crystal & symmetry & method & remark & formation energy [eV/atom] & experimental value \\
\hline
NbLiO3 & Pna2_1, no. 33 & LDA & doubtful: it includes the strain energy of another functional's geometry & -2.89 & NbLiO3 (rhombohedral, R3c): formation enthalpy -1342 kJ/mol (powder, 298 K, oxide melt solution calorimetry with thermochemical cycle) \\